Computed values

Calculations on Au₃PSe₄ [I4̄2m, tetragonal] with DFT-LDA yield a mean atomic volume of 23.5 Å3/atom.

Calculations on Ta₂Ge₃ [C2/m, monoclinic] with DFT (PBEsol) yield a mean atomic volume of 16.3 Å3/atom.

Calculations on LiAl₂IO₆ [R3, rhombohedral] with DFT (PBEsol) yield a mean atomic volume of 10.0 Å3/atom.

Calculations on Fe₂InS₂ [I4/mmm, tetragonal] with r2SCAN meta-GGA yield a mean atomic volume of 17.2 Å3/atom.

With DFT-LDA, we obtain for VFe₂ [I4/mmm, tetragonal] a mean atomic volume of 11.0 Å3/atom.

With MACE-MPA-0 (machine-learned potential), we obtain for Tl2Ag2SeS [Ima2] a mean atomic volume of 25.5 Å3/atom.

Calculations on Cs2AuH5 [I4mm] (-3% biaxial strain in the (001) plane) with DFT (PBEsol) yield a mean atomic volume of 21.5 Å3/atom.

With DFT (PBEsol), we obtain for FeNi₂Al₄ [I4/mmm, tetragonal] a mean atomic volume of 13.0 Å3/atom.

Calculations on CsKNa₂Mg₄P₄ [I4mm, tetragonal] with r2SCAN meta-GGA yield a mean atomic volume of 25.6 Å3/atom.

Calculations on CaTl₂Bi₂ [I4/mmm, tetragonal] with DFT (PBEsol) yield a mean atomic volume of 32.2 Å3/atom.

With r2SCAN meta-GGA, we obtain for IrPd₇ [Fm3̄m, cubic] a mean atomic volume of 14.8 Å3/atom.

Calculations on LuNb₂Al₄ [I4/mmm, tetragonal] (+1% isotropic strain within the (001) plane) with HSE06 hybrid DFT yield a mean atomic volume of 18.4 Å3/atom.

Calculations on MgSc₂Ir [P4/mmm, tetragonal] with r2SCAN meta-GGA yield a mean atomic volume of 20.5 Å3/atom.

Calculations on Ta₂Ga [I4/mmm, tetragonal] with WC yield a mean atomic volume of 16.8 Å3/atom.

Calculations on LaCo₂B₂ [I4/mmm, tetragonal] (uniaxial [001] strain of +3%) with DFT (PBEsol) yield a mean atomic volume of 13.0 Å3/atom.

Calculations on TlCrO₂Cl₂ [Pmm2, orthorhombic] (spin-unpolarized) with r²SCAN+rVV10 yield a mean atomic volume of 18.6 Å3/atom.

With HSE06 hybrid DFT, we obtain for MoB [I41/amd] (+2% uniaxial strain along [001]) a mean atomic volume of 10.2 Å3/atom. As measured, unstrained MoB (I41/amd) has a volume of 10.23 Å³/atom (diffraction).

Calculations on RhNiCu2Al4 [Amm2] with SevenNet-l3i5 (machine-learned potential) (remark: doubtful: it relaxed to a cell whose proportions differ from the given one's by over 8%) yield a mean atomic volume of 13.3 Å3/atom.

With r2SCAN meta-GGA, we obtain for PbGe₁₄Si [P3m1, trigonal] (pressure: 3 GPa) a mean atomic volume of 22.7 Å3/atom.

With DFT (PBEsol), we obtain for CaAuIn [Pnma] (at 2 GPa) a mean atomic volume of 22.7 Å3/atom. Measurements on CaAuIn (Pnma) at ambient pressure find a volume of 23.72 Å³/atom (diffraction).

With MACE-MPA-0 (machine-learned potential), we obtain for MnAl₂ [P4/mmm, tetragonal] a mean atomic volume of 16.3 Å3/atom.

Calculations on 2H-NbS₂ [P6₃/mmc, hexagonal] (+1.5% isotropic strain within the (0001) plane) with GFN1-xTB (tight binding) (remark: doubtful: it relaxed to a cell whose proportions differ from the given one's by over 8%) yield a mean atomic volume of 16.0 Å3/atom.

Calculations on Zr2CuAsP [P3m1] (at 2.5 GPa) with PET-OMAD-S (machine-learned potential) yield a mean atomic volume of 16.5 Å3/atom.

Calculations on B₄N₃P [Amm2, orthorhombic] with vdW-DF2 yield a mean atomic volume of 7.7 Å3/atom.